## orthorhombic GeS
DFT-LDA results
mean atomic volume: 19 Å³/atom
observed: volume = 20.48 Å³/atom (diffraction)

## CaPbCrNbO6 [F-43m]
PET-OMat-S (machine-learned potential) results
mean atomic volume: 13 Å³/atom

## hexagonal PbCdTe<sub>2</sub> [P-6m2], at 1.5 GPa
rev-vdW-DF2 results
mean atomic volume: 39 Å³/atom

## orthorhombic In<sub>5</sub>N<sub>2</sub>P<sub>3</sub> [Imm2], -2.25% uniaxial strain along [100]
MACE-MPA-0 (machine-learned potential) results
mean atomic volume: 22 Å³/atom

## Ni [Fm-3m]
DFT (PBE) results
mean atomic volume: 11 Å³/atom
observed: volume = 10.94 Å³/atom (293 K, diffraction)

## tetragonal ZrOS [P4/nmm], +0.75% biaxial strain in the (001) plane
DFT-LDA results
mean atomic volume: 13 Å³/atom
observed: unstrained ZrOS (P213): volume = 15.40 Å³/atom (diffraction)

## B-α CsSnI<sub>3</sub>
PBE+D3 results
mean atomic volume: 49 Å³/atom
observed: CsSnI3 (Pnma): volume = 43.59 Å³/atom (300 K, diffraction)

## WC-type VN
DFT (PBE) results
mean atomic volume: 9 Å³/atom
observed: VN (Fm-3m): volume = 8.77 Å³/atom (diffraction)

## tetragonal GeSnSTe [P4/mmm], at 4 GPa
vdW-DF-C09 results
mean atomic volume: 25 Å³/atom

## trigonal Mo<sub>2</sub>TiN<sub>3</sub> [P-3m1], at 1.5 GPa
MACE-MPA-0 (machine-learned potential) results
mean atomic volume: 10 Å³/atom

## tetragonal ZnAl<sub>7</sub> [P4/mmm]
DFT (PBEsol) results
mean atomic volume: 16 Å³/atom

## orthorhombic Ca<sub>3</sub>Zn<sub>4</sub>As<sub>4</sub> [Immm]
PET-OMAD-S (machine-learned potential) results
mean atomic volume: 20 Å³/atom

## Ba2PCl [R-3m], +3% biaxial strain in the (10-10) plane
SevenNet-l3i5 (machine-learned potential) results
mean atomic volume: 37 Å³/atom
observed: unstrained Ba2PCl (R-3m): volume = 35.15 Å³/atom (diffraction)

## rhombohedral Zn<sub>2</sub>SnGeO<sub>6</sub> [R3], +2.4% biaxial strain in the (0001) plane
optB88-vdW results
mean atomic volume: 11 Å³/atom

## trigonal Pt<sub>5</sub>S<sub>7</sub>Se<sub>3</sub> [P3m1], +0.8% uniaxial strain along [1-100]
rev-vdW-DF2 results
mean atomic volume: 19 Å³/atom

## monoclinic In<sub>3</sub>GaAl<sub>2</sub>N<sub>6</sub> [Cm]
PET-OMAD-S (machine-learned potential) results
mean atomic volume: 13 Å³/atom

## rhombohedral KTaS<sub>3</sub> [R3c]
DFT (PBEsol) results
mean atomic volume: 22 Å³/atom

## orthorhombic Cu<sub>5</sub>CoSn<sub>2</sub> [Pmm2]
r2SCAN meta-GGA results
mean atomic volume: 14 Å³/atom

## tetragonal CaHg<sub>2</sub>Sb<sub>2</sub> [I4/mmm], at 4 GPa
PET-MAD-S 1.6 (machine-learned potential) results
remark: doubtful: it relaxed to a cell whose proportions differ from the given one's by over 8%
mean atomic volume: 27 Å³/atom

## monoclinic Bi<sub>3</sub>SbSeTe<sub>5</sub> [Cm]
PBE+D3(BJ) results
mean atomic volume: 32 Å³/atom

## In2GaPAs2 [Cm]
PET-OMat-S (machine-learned potential) results
mean atomic volume: 27 Å³/atom

## Cu2AuIn [F-43m]
DFT (PBEsol) results
mean atomic volume: 15 Å³/atom

## monoclinic Ba<sub>3</sub>Al<sub>2</sub>TiO<sub>8</sub> [Cm], +0.5% biaxial strain in the (001) plane
MACE-MPA-0 (machine-learned potential) results
mean atomic volume: 16 Å³/atom

## tetragonal NaLaHf<sub>2</sub>O<sub>6</sub> [I-42m]
DFT (PBEsol) results
mean atomic volume: 13 Å³/atom